According to PBE, lead(II) sulfide (PbS) (Cmcm) has a volume of 27.6 Å³/atom. In experiments on PbS (Fm-3m), the volume is 26.15 Å³/atom (diffraction).